Formula & Space group & Case & observed & Theory & Remark & Result \\
\hline
TiSSe & - & point defect V_Se⁰ in a sheet, pure-element reservoirs, 36-atom supercell & - & PET-OMat-S (machine-learned potential) & - & formation energy E_f 1.16 eV \\
alpha-quartz SiO2 & P3121 & - & volume = 12.56 Å³/atom (diffraction) & BKS (force field) & - & volume per atom 12.7 Å3/atom \\
In₂Ga₄SeS₅ & - & point defect V_Ga⁰ (site 3 of 4) in a sheet, pure-element reservoirs, 36-atom supercell & - & PBE+D3 & doubtful: it includes the strain energy of another functional's geometry & formation energy E_f 2.64 eV \\
ScSnGeSbSe₂S₃ & #156 & - & - & HSE06 & - & calculated E_g 0.91 eV \\
TaMo & Pm-3m & - & - & AM05 & - & calculated E_g 0.00 eV \\
chalcopyrite CuAlS₂(110) & - & film thickness 3.8 Å & - & PBE & - & ionization potential (IP) 5.92 eV \\
ordered Sn₀.₂₅Si₀.₇₅(010) & #42 & slab thickness 14.5 Å, H-passivated & - & r2SCAN & - & centre-to-centre vertical distance between the film's highest and lowest atoms other than hydrogen 13.14 Å; shortest distance between non-H atoms 2.359 Å \\
WS₂ & #194 & point defect P_S, substitution level 1/16 & - & PBE & doubtful: it includes the strain energy of another functional's geometry & energy of substitution 1.72 eV \\
double perovskite Ba₂YNbO₆ & - & - & band gap = 3.8 eV (powder, diffuse reflectance) & HSE06@PBE & - & calculated E_g 4.88 eV \\
γ-InSe & #160 & - & - & PBE+D3(BJ) & - & volume per atom 29.3 Å3/atom \\
WSSe & #160 & ultrathin sheet, 1 ML & - & LDA & doubtful & electron affinity χ 4.19 eV \\
ScInSi2O7 & C2 & - & - & PBE & - & avg. distance from Si to its 4 NNs 1.643 Å \\
BaPd₂P₂ & #69 & point defect As_P (4-fold site), substitution level 1/12 & - & PBEsol & - & density of states within about 0.4 eV of the Fermi energy 0.387 states/eV per atom \\
monoclinic Nb₆C₅ & - & point defect B_C (site 1 of 3), B doping level: 20% & - & LDA & - & density of states within about 0.4 eV of the Fermi energy 0.265 states/eV per atom \\
GeSb₂Te₄ & #160 & ultrathin sheet, 2L & - & rev-vdW-DF2 & doubtful & WF 5.28 eV \\
scotlandite (PbSO₃) & - & - & - & PBEsol & - & calculated E_g 3.26 eV \\
ScVGe4 & F222 & (110) surface, 8.8 Å film & - & LDA & doubtful: it includes the strain energy of another functional's geometry & surface formation energy 1.45 J m⁻² \\
PbF₄ & #139 & point defect V_F⁰ (1-fold site), 25 atoms per supercell & - & PBE+D3(BJ) & - & mean outward relaxation of the nearest neighbours around the defect 0.486 Å; largest displacement magnitude among host-lattice atoms 0.563 Å \\
KLaZr₂O₆ & #121 & - & - & MACE-MPA-0 (machine-learned potential) & - & formation energy from the elements -3.29 eV/atom \\
cubic diamond (C) & - & point defect N_C, substitution level 1/54 & undoped C (diamond, Fd-3m): band gap = 5.4 eV (0 K) & r2SCAN & - & calculated largest spacing between adjacent energy levels near the Fermi level 3.304 eV; calculated occupied-unoccupied gap 0.000 eV \\
TaSnS₂ & #194 & - & a = 3.28 Å (powder, X-ray diffraction) & r2SCAN & - & a-axis length 3.323 Å; c-axis length 17.53 Å \\
type-VIII clathrate Si & - & - & Si (phase not stated): band gap = 1.12 eV (298 K, indirect, bulk) & PBE0 & - & calculated largest spacing between adjacent energy levels near the Fermi level 2.767 eV; calculated occupied-unoccupied gap 2.767 eV \\
GeSi₃C₃Sn & #156 & point defect Ge_Si⁰ (site 3 of 3), pure-element reservoirs, 32-atom supercell & - & SevenNet-0 (machine-learned potential) & - & formation energy E_f 1.07 eV \\
PdGa₂Al₂Ge(11-20) & #160 & film thickness 4.3 Å & - & PBE & - & density of states within about 0.2 eV of the Fermi energy 0.371 states/eV per atom \\
Hf₂NP & #166 & - & - & PET-OMat-S (machine-learned potential) & - & formation energy from the elements -1.40 eV/atom \\
LaYAl₂O₆ & #155 & point defect Cd_Al, substitution level 1/8 & - & PBEsol & - & a-axis length 5.369 Å; c-axis length 13.12 Å; average nearest-neighbor distance at the 6-coordinate dopant site 2.152 Å; relative change in volume per atom 4.362 % \\
ordered In₀.₅Al₀.₅Se & - & ultrathin sheet & - & HSE06 & - & electron affinity χ 3.47 eV \\
K₂TaNbO₆ & #5 & point defect N_O (site 1 of 5), substitution level 1/18 & - & PBEsol & - & net spin magnetisation per cell 1 μ_B; maximum local spin moment 0.455 μ_B \\
CaMgF₄ & #123 & - & - & MACE-MPA-0 (machine-learned potential) & - & volume per atom 12.2 Å3/atom \\
CoNiGeSi(100) & #4 & film thickness 4.6 Å & - & r2SCAN & doubtful: it includes the strain energy of another functional's geometry & surface formation energy 1.22 J m⁻² \\
NbVMoO8 & Cm & - & - & rSCAN & - & calculated largest spacing between adjacent energy levels near the Fermi level 1.267 eV; calculated occupied-unoccupied gap 1.267 eV \\
ringwoodite (Mg₂SiO₄) & - & point defect Cu_Mg, substitution level 1/16 & - & PBE & - & a-axis length 8.154 Å; average nearest-neighbor distance at the 6-coordinate dopant site 2.120 Å; relative change in volume per atom 0.172 % \\